Simulation summary

At the LDA level, 1T-hafnium disulfide (ε_biax = +0.5% in the (0001) plane) (remark: without LO-TO splitting) shows an ω_max(Γ) of 341 cm-1. In the lab, unstrained HfS2 (P-3m1) shows a highest zone-centre phonon of 336 cm⁻¹ (single crystal, Raman scattering). At the LDA level, PoCl (C2/m) (remark: doubtful: it relaxed to a cell whose proportions differ from the given one's by over 8%; without LO-TO splitting) shows an ω_max(Γ) of 191 cm-1. At the PET-MAD-S 1.6 (machine-learned potential) level, Ti2Sn (P63/mmc) (at 12 GPa) (remark: without LO-TO splitting) shows an ω_max(Γ) of 319 cm-1. According to PET-OMat-S (machine-learned potential), Cr2 Ta3 (I4/mmm) (lattice fixed to that of Ta3Mo2) (remark: without LO-TO splitting) has an ω_max(Γ) of 225 cm-1. According to HSE06, SrPd2SnP (I4mm) (remark: without LO-TO splitting) has an ω_max(Γ) of 246 cm-1. According to HISS+SOC, Cd1 H6 Ir1 Na1 (F-43m) (remark: without LO-TO splitting) has an ω_max(Γ) of 2182 cm-1. At the HSE06 level, Al1 O6 Sc1 W1 (P-31c) (remark: without LO-TO splitting) shows an ω_max(Γ) of 850 cm-1. According to PBEsol, As7 B1 Ga5 In1 (R3m) (remark: without LO-TO splitting) has an ω_max(Γ) of 620 cm-1. According to PBEsol, ordered Hf0.5Ti0.5Au (P4mm) (under an applied pressure of 10 GPa) (remark: without LO-TO splitting) has an ω_max(Γ) of 278 cm-1. According to HSE06, K2CuAuO4 (Amm2) (on the lattice of Rb2CuAuO4) (remark: without LO-TO splitting) has an ω_max(Γ) of 653 cm-1. At the PET-OMAD-S (machine-learned potential) level, Cu1 Mg1 Pt1 Sn1 (F-43m) (remark: without LO-TO splitting) shows an ω_max(Γ) of 254 cm-1. According to r²SCAN+D3(BJ), CdHgZn2S4 (I-42m) (remark: without LO-TO splitting) has an ω_max(Γ) of 320 cm-1. At the GFN1-xTB (tight binding) level, ordered AlP0.8Sb0.2 (Imm2) (remark: without LO-TO splitting) shows an ω_max(Γ) of 431 cm-1. At the Stillinger-Weber (force field) level, CdZn4Se4Te (R3m) (+1.6% biaxial strain in the (11-20) plane) (remark: without LO-TO splitting) shows an ω_max(Γ) of 320 cm-1. At the PET-OMAD-S (machine-learned potential) level, Ba1 Cu1 Sc1 Te3 (Cmcm) (remark: without LO-TO splitting) shows an ω_max(Γ) of 213 cm-1. At the HSE06 level, Ag1 Ga1 S3 Zn1 (Cm) (remark: without LO-TO splitting) shows an ω_max(Γ) of 388 cm-1.